Computed values

- Mg-Ir-Sn compound MgIr2Sn2 [P4/nmm]: PBEsol (remark: without LO-TO splitting) ω_max(Γ) 246 1/cm
- In2Ga2PSb3 [P3m1], at 6 GPa: r2SCAN volume 27.0 Å^3/atom
- Ir-Ni compound IrNi4 [I4/mmm]: SevenNet-l3i5 (machine-learned potential) volume 11.8 Å^3/atom
- Ba-Pt compound BaPt [P63/mmc]: HSE06 bulk modulus B0 52 GPa
- Ti2Au2AlIn [P-4m2]: r2SCAN+rVV10 (remark: doubtful) me* 0.70 mₑ
- MgWN2 [P63/mmc], -1% biaxial strain in the (0001) plane: LDA me* 0.59 mₑ
- Sn3Ge (tin germanide) [I-42d], cell parameters taken from InSn3: rMS-RPBEl density of states N(E) averaged over approximately EF ± 0.2 eV 0.530 states/eV per atom
- CsLi2Cl3 (cesium lithium chloride) [P-4m2], cell parameters taken from CsLi2Br3: AM05 bulk modulus B0 9 GPa
- SrWF6 [P312]: BEEF-vdW volume 17.9 Å^3/atom
- Ta-W-Ti compound TaW6Ti [P4/mmm]: PET-OMat-S (machine-learned potential) Voigt–Reuss–Hill shear modulus 87.73 GPa, modulus of elasticity (Hill average) 236.2 GPa, second-order elastic constant C11 373.0 GPa, second-order elastic constant C12 201.1 GPa, second-order elastic constant C13 194.3 GPa, second-order elastic constant C33 382.5 GPa
- Li3VO4 (lithium orthovanadate) [I4/mmm], cell parameters taken from Li3NbO4: HSE06 calculated Eg 1.58 eV; vs measured: unstrained Li3VO4 (Pmn21): optical gap 3.87 eV (single crystal, UV-visible transmission edge)
- KNaPo [P4/nmm]: r2SCAN median energy of optical transitions 4.725 eV
- Pt-Co-Ni compound PtCoNi14 [Amm2]: MACE-MPA-0 (machine-learned potential) Voigt–Reuss–Hill shear modulus 93.18 GPa, modulus of elasticity (Hill average) 244.2 GPa, polycrystalline Poisson's ratio ν (Hill average) 0.310, longitudinal sound speed in the polycrystalline material 5.847 km s⁻¹, S-wave velocity of the polycrystalline material 3.068 km s⁻¹, Debye temperature ΘD from the average sound velocity 455.5 K
- Hf-Pd-Au compound Hf2Pd3Au4 [C2/m], +1.6% [010] uniaxial strain: HSE06 density of states N(E) averaged over approximately EF ± 0.2 eV 0.255 states/eV per atom, E_strained − E_unstrained 1.505 meV per atom, axial stress under uniaxial loading (tensile positive) 1.629 GPa
- RbCuCrTe2 (rubidium copper chromium telluride) [I-4m2]: r2SCAN volume 28.7 Å^3/atom
- VWSiC3 [P3m1]: SCAN volume 11.4 Å^3/atom
- CoIn2 [Fddd], at 5 GPa: vdW-DF-cx density of states N(E) averaged over approximately EF ± 0.4 eV 0.897 states/eV per atom
- Pb2Zn4SSe5 [Cm], on the lattice of Cd2Zn4SSe5: HSE06 calculated Eg 1.77 eV
- Mo3Co2NiSi3 (molybdenum cobalt nickel silicide) [P3m1]: HISS calculated Eg 0.00 eV
- Sc3As2S [P63/mmc]: r2SCAN density of states N(E) averaged over approximately EF ± 0.4 eV 0.333 states/eV per atom
- Mg3Ni2In2 [R-3m]: MACE-MPA-0 (machine-learned potential) bulk modulus B0 59 GPa
- Pt-Ni compound Pt3Ni [P4/mmm], -0.8% [001] uniaxial strain: MS-B86bl calculated Eg 0.00 eV
- Na2ScRuO6 [P4/mmm], P4/mmm order with 67% unlike pairs: r2SCAN density of states N(E) averaged over approximately EF ± 0.4 eV 0.344 states/eV per atom, degree of spin polarisation around EF 59.13 %, highest spin moment of any atom 0.532 Bohr magnetons, energy relative to the Fm-3m ordering 62.54 meV per atom
- YbScRh2Te2 (ytterbium scandium rhodium telluride) [P-4m2]: HSE06 (remark: 4f levels left out) calculated Eg 0.00 eV